* VRu3O8 (Immm): r2SCAN energy of formation -1.52 eV per atom
* magnesium metastannate (P21/m), -1.6% uniaxial strain along [010]: PET-OMat-S (machine-learned potential) lowest optical phonon at the zone centre (negative if imaginary) 87.42 cm⁻¹
* CaAgCuSi2 (I-4m2), at 3 GPa: HISS calculated band gap 0.00 eV
* NbAuAg (Cmme): HSE06 density of states within about 0.2 eV of the Fermi level 0.271 states/eV per atom
* NaMnSe2 (I-4m2): HSE06 net moment 1.00 μB per atom
* K2CaMgAs2 (P-4m2): PBEsol lowest optical phonon at the zone centre (negative if imaginary) 75.82 cm⁻¹
* SnSi3 (P3m1), at 1 GPa: SCAN volume 23.0 Å³ per atom
* Ba2Er2O5 (C2/m), +1.5% biaxial strain in the (010) plane: PBEsol net moment 0.67 μB per atom
* RbAcSeTe (R3m): PBEsol volume 38.5 Å³ per atom
* AgInSiSe4 (I-4): WC calculated band gap 1.11 eV
* ZnTiGa2 (P4/mmm): PBEsol (remark: without LO-TO splitting) top optical phonon 277 cm⁻¹
* delafossite CuInO2 (R-3m), +1.2% shear strain between [0001] and [1-100]: SevenNet-0 (machine-learned potential) (remark: without LO-TO splitting) top optical phonon 643 cm⁻¹ [experiment: unstrained CuInO2 (3-layer polytype, R-3m): highest zone-centre phonon = 678 cm⁻¹ (powder, Raman)]